First-principles data

crystal	symmetry	case	theory	result	experiment
Rb9Ni8O17	Imm2	compare: mixture	RPBE	volume V from the Hammer–Hansen–Nørskov functional (RPBE) 22.61 Å³ per atom; E_form (GGA-RPBE) -1.024 eV atom⁻¹; RPBE max. site moment 0.74 μB	-
demicheleite-(Cl) (bismuth sulfide chloride)	Pnma	compare: mixture	RPBE	volume V from the Hammer–Hansen–Nørskov functional (RPBE) 38.04 Å³ per atom; E_form (GGA-RPBE) -0.641 eV atom⁻¹	volume 25.79 Å³/atom (diffraction), formation enthalpy -208 kJ/mol (give or take 0.023, at 298 K, from decomposition pressures)
cesium rubidium aluminum fluoride Cs₂Rb₂Al₅F₁₉	P4/mmm	compare: mixture	RPBE	volume V from the Hammer–Hansen–Nørskov functional (RPBE) 15.80 Å³ per atom; E_form (GGA-RPBE) -3.197 eV atom⁻¹	-
vanadium tungsten carbide VWC₂	P6₃/mmc	compare: mixture	RPBE	volume V from the Hammer–Hansen–Nørskov functional (RPBE) 9.98 Å³ per atom; E_form (GGA-RPBE) -0.253 eV atom⁻¹	-
radium gadolinium bismuth oxide Ra₂GdBiO₆	Fm-3m	compare: elements	RPBE	volume V from the Hammer–Hansen–Nørskov functional (RPBE) 17.62 Å³ per atom; E_form (GGA-RPBE) -2.151 eV atom⁻¹; RPBE max. site moment 6.78 μB	-
I-copper tungsten sulfide	-	compare: mixture	RPBE	volume V from the Hammer–Hansen–Nørskov functional (RPBE) 30.44 Å³ per atom; E_form (GGA-RPBE) -0.476 eV atom⁻¹	-
Ni₂Ta₆C₃S₆	P-3m1	compare: mixture	RPBE	volume V from the Hammer–Hansen–Nørskov functional (RPBE) 16.08 Å³ per atom; E_form (GGA-RPBE) -0.734 eV atom⁻¹	-
CsAc2CuSe4	Cmcm	compare: mixture	RPBE	volume V from the Hammer–Hansen–Nørskov functional (RPBE) 34.56 Å³ per atom; E_form (GGA-RPBE) -1.533 eV atom⁻¹	-